According to GFN1-xTB (tight binding), ordered Ge0.125Si0.875C (P3m1, trigonal) (+0.75% strain applied along the [0001] axis) has a volume of 11.5 Å³ per atom. According to DFT-LDA, copper (I4/mmm, tetragonal) (under 9 GPa) has a density of states within about 0.2 eV of the Fermi level of 0.284 states/eV per atom, a mean Fermi velocity of 11.39 10⁵ m/s and an enthalpy relative to the hcp structure of 30.24 meV/atom. At the RPBE level, ordered Mg0.75Zn0.25O (Pm-3m, cubic) (strained +1.2% in shear between [001] and [110]) shows an energy relative to the unstrained cell of 0.500 meV/atom and a shear stress of 1.447 GPa. According to PBE+D3(BJ), ReMo2NbS8 (P3m1, trigonal) has a density of states within about 0.4 eV of the Fermi level of 0.392 states/eV per atom. At the PET-OMat-S (machine-learned potential) level, T2-Al2MgC2 shows a volume of 11.5 Å³ per atom. When it is measured, the volume is 11.49 Å³/atom (298 K, diffraction). At the GGA-PBE level, half-Heusler FeTaSb (F-43m, cubic) (ε = +3% along [110], all other strain components zero) shows a lowest optical phonon at the zone centre (negative if imaginary) of 158.8 cm⁻¹, a mean electronic relative permittivity of 21.98 and a long-wavelength refractive index (mean over directions) of 4.688. At the GGA-PBE level, NbLaCa2O6 (P4/mmm, tetragonal) shows a density of 4.228 g/cm³, a mean distance to the nearest neighbour of 2.254 Å, a lattice constant a of 4.317 Å, a lattice constant c of 8.596 Å and a mean distance from the La site to its 6 nearest neighbours of 2.240 Å. According to r²SCAN, PdIrTi2Si4 (Pm, monoclinic) (+1.5% equibiaxial strain in (001)) has a volume of 14.6 Å³ per atom. According to spline MEAM (force field), α-titanium (P63/mmc, hexagonal) has a shear modulus (Hill average) of 47.98 GPa, a Young's modulus (Hill average) of 126.1 GPa, an elastic constant C11 of 175.6 GPa, an elastic constant C12 of 97.04 GPa, an elastic constant C13 of 74.28 GPa and an elastic constant C33 of 176.1 GPa. Measurements on it find a shear modulus of 44.8 GPa (99.0% Ti), a Young's modulus of 107 GPa (>99% pure), a C11 of 162.4 GPa (hcp, single crystal, 298 K), a C12 of 92 GPa (hcp, single crystal, 298 K), a C13 of 69 GPa (hcp, single crystal, 298 K) and a C33 of 189.4 GPa (hcp, single crystal, 73 K). According to PET-OMat-S (machine-learned potential), vanadium pentasulfide (Pbam, orthorhombic) (under 1.5 GPa) has a volume of 22.5 Å³ per atom. At the GGA-PBEsol level, β-chromium phosphate (Cmcm, orthorhombic) (remark: not the ground state) shows an energy of formation of -2.17 eV per atom. According to non-SCC DFTB (tight binding), w-boron nitride (P63mc, hexagonal) (-1% strain applied along the [0001] axis) has a volume of 6.3 Å³ per atom. In the lab, unstrained BN (F-43m) shows a volume of 5.91 Å³/atom (diffraction). According to DFT-LDA, Zr2ScKO6 (Pmm2, orthorhombic) (remark: doubtful: it includes the strain energy of another functional's geometry) has an energy of formation of -3.34 eV per atom. According to r²SCAN, a 2D form of LuGdBr6 has a largest spin moment on one atom of 6.765 μB. At the GGA-PBEsol level, monoclinic trinickel tetraselenide shows a lattice constant a of 11.69 Å, a lattice constant b of 3.634 Å, a lattice constant c of 6.122 Å, a density of 7.304 g/cm³, a mean distance to the nearest neighbour of 2.390 Å and a β of the conventional cell of 120.7 °. When Ni3Se4 (C2/m) is measured, a = 12.15 Å (powder, diffraction, on the paper's own axes) and the density is 6.96 g/cm³ (wilkmanite, X-ray density). According to optB88-vdW, Fe3ReN (Pm-3m, cubic) has a density of states within about 0.2 eV of the Fermi level of 1.336 states/eV per atom, a spin polarisation near the Fermi level of 47.65 % and a largest spin moment on one atom of 1.450 μB. According to rev-vdW-DF2, tungsten difluoride dioxide (Pmc21, orthorhombic) (+2% equibiaxial strain in (100)) has a lattice constant a of 6.481 Å, a lattice constant b of 3.964 Å, a lattice constant c of 7.857 Å, a density of 4.176 g/cm³, a mean distance to the nearest neighbour of 1.815 Å and a shortest distance from W to its first shell of neighbours of 1.775 Å. At the DFT-LDA level, α-tantalum shows an elastic constant C44 of 67.00 GPa, a Poisson's ratio (Hill average) of 0.364, a longitudinal speed of sound in a polycrystal of 4.183 km/s, a transverse speed of sound in a polycrystal of 1.934 km/s and an elastic Debye temperature of 250.8 K. In the lab, Ta (Im-3m) shows a C44 of 82.5 GPa (single crystal, 293 K, adiabatic), a Poisson's ratio of 0.35 (body-centered cubic), a longitudinal speed of sound of 4159 m/s (293 K), a transverse speed of sound of 2.03 km/s and a Debye temperature of 240 K (low-temperature value). According to PET-OMat-S (machine-learned potential), TiTa2Nb2N5 (R-3m) (remark: without LO-TO splitting) has a top optical phonon of 518 cm⁻¹. At the GFN1-xTB (tight binding) level, AlGa3P2As2 (Amm2, orthorhombic) (+1.2% strain applied along the [010] axis) shows an energy relative to the unstrained cell of 0.871 meV/atom and a uniaxial stress, positive in tension of 1.035 GPa. At the DFT-LDA level, barium titanate (Amm2, orthorhombic) (+4.5% strain applied along the [100] axis) shows a hole mass (harmonic mean over directions) of 1.197 m_e. According to GGA-PBEsol, sodium lanthanum titanate (I-42m, tetragonal) (-2.25% strain applied along the [001] axis) has a volume of 11.3 Å³ per atom. According to rigid-ion Morse (force field), Si2GeO6 (C2) (-1.6% biaxial strain in the (010) plane) has a volume of 13.3 Å³ per atom. At the GGA-PBEsol level, perovskite rubidium manganese fluoride (Pm-3m, cubic) (+1% equibiaxial strain in (001)) shows a net moment of 0.00 μB per atom. According to DFT-LDA, SnZn2Hg (F-43m, cubic) has an energy of formation of 0.25 eV per atom. According to GGA-PBEsol, beta-tin nitride has a volume of 16.6 Å³ per atom. At the PET-MAD-S 1.6 (machine-learned potential) level, Hg2PH (R3m, rhombohedral) shows an energy of formation of 0.49 eV per atom. At the HSE06@PBE level, β-silicon nitride (initialized in the P63 phase) shows a calculated band gap of 5.72 eV. In experiments on Si3N4 (amorphous), the band gap is 5.0 eV (298 K). At the BLYP level, HfTiMo2 (P2/m) (at 1.5 GPa) shows a volume of 17.7 Å³ per atom. According to r²SCAN, Zr2HfGeO8 (Amm2, orthorhombic) has a longest distance from Zr to its first shell of neighbours of 2.059 Å. According to r2SCAN+D3(BJ), InBP2 (P3m1, trigonal) has a volume of 17.9 Å³ per atom. At the SCAN level, ordered Zr0.5Ti0.5O2 (Pc, monoclinic) (constrained to the HfZrO4 lattice) shows a calculated smallest direct gap of 3.159 eV. Experiment gives unstrained Zr0.5Ti0.5O2 (alloy, Pbcn) a band gap of 3.65 eV (diffuse reflectance at room temperature).